DFT results

When LiSrN (Pnma) is calculated with r2SCAN, the volume is 16.5 Å³ per atom.
When Y3Sc2Sb3 (P63/mcm) is calculated with r2SCAN, the volume is 25.6 Å³ per atom.
We ran r²SCAN+rVV10 on K2AgVS4 (Fddd) and found that its volume is 25.3 Å³ per atom. In the lab, K2AgVS4 (Fddd) shows a volume of 26.18 Å³/atom (diffraction).
When MgZn2S3 (Cc) is calculated with r²SCAN+rVV10, the volume is 20.4 Å³ per atom.
When molybdenum (Mo) (without spin polarization) is calculated with r2SCAN, the volume is 15.6 Å³ per atom. Experiment gives Mo (Im-3m) a volume of 15.59 Å³/atom (diffraction).
We ran r2SCAN on Rb2CdGeSe4 (Fddd) and found that its volume is 33.7 Å³ per atom.
We ran r2SCAN on CaAl3 (P63/mmc) and found that its volume is 20.3 Å³ per atom.
When Ag2Te3S (Cc) is calculated with HSE06, the volume is 30.2 Å³ per atom.
When Sr3Pd2 (R-3) is calculated with r2SCAN, the volume is 31.1 Å³ per atom.
We ran r²SCAN+rVV10 on Hf2TiN (P63/mmc) and found that its volume is 16.0 Å³ per atom.
We ran r2SCAN on spiroffite-type Co2Te3O8 and found that its volume is 14.5 Å³ per atom.
When UNiRu2 (P4/mmm) is calculated with r2SCAN, the volume is 14.9 Å³ per atom.
When Ca8In16O31Se (R3m) is calculated with r²SCANh, the volume is 14.3 Å³ per atom.
We ran r2SCAN on Hg6Cd (P4/mmm) and found that its volume is 27.1 Å³ per atom.
We ran r2SCAN on Zr16CoSi7 (I422) and found that its volume is 19.3 Å³ per atom.
When LiY3Al2 (P-3m1) is calculated with r2SCAN, the volume is 24.1 Å³ per atom.
When MgTa44B90 (C2/m) is calculated with r2SCAN, the volume is 9.1 Å³ per atom.
We ran r2SCAN on Tb2(CN2)3 (R-3c) and found that its volume is 16.5 Å³ per atom.
We ran r2SCAN on Y2TiN (Immm) and found that its volume is 21.4 Å³ per atom.
When Pb3SnTe4 (Pm-3m) is calculated with HSEsol, the volume is 32.8 Å³ per atom.
When Sc2Co (I4/mcm) is calculated with PBEsol, the volume is 17.9 Å³ per atom. When it is measured, the volume is 19.04 Å³/atom (diffraction).
We ran r²SCAN+rVV10 on Sr2ZnAsN (P4/mmm) and found that its volume is 21.5 Å³ per atom.
When La2Sc2O (P4/mmm) is calculated with r2SCAN, the volume is 24.2 Å³ per atom.
We ran PBEsol on TaW2B4 (Immm) and found that its volume is 9.7 Å³ per atom.